Calculated properties

Q: What does PBEsol give for RuRh2Zn (I-4m2)?
A: The ρ$_{0}$ × λ (∥ c) is 11.16 10⁻¹⁶ Ω m², the polycrystalline Poisson's ratio ν (Hill average) is 0.323, the polycrystalline longitudinal sound velocity is 5.806 km s⁻¹, the transverse acoustic velocity v$_{T}$ in polycrystalline form is 2.968 km s⁻¹ and the Debye temperature from elastic wave velocities is 417.2 K.

Q: What does PBEsol give for MgTiCu2Ga2 (P-3m1) (on the lattice of MgScCu2Ga2)?
A: The ρ$_{0}$ × λ (∥ c) is 14.40 10⁻¹⁶ Ω m².

Task: estimate the PBEsol result for SrSi$_{2}$ (No. 186).
Answer: ρ$_{0}$ × λ (∥ c) 59.62 10⁻¹⁶ Ω m², polycrystalline Poisson's ratio ν (Hill average) 0.236, polycrystalline longitudinal sound velocity 5.810 km s⁻¹, transverse acoustic velocity v$_{T}$ in polycrystalline form 3.413 km s⁻¹ and Debye temperature from elastic wave velocities 392.5 K
In the lab, SrSi2 (P4332) shows a Debye temperature of 380 K (polycrystal, from elastic constants, quoted from Hashimoto et al.).

Task: estimate the PBEsol result for ZnCuSr (No. 129).
Answer: ρ$_{0}$ × λ (∥ c) 29.57 10⁻¹⁶ Ω m²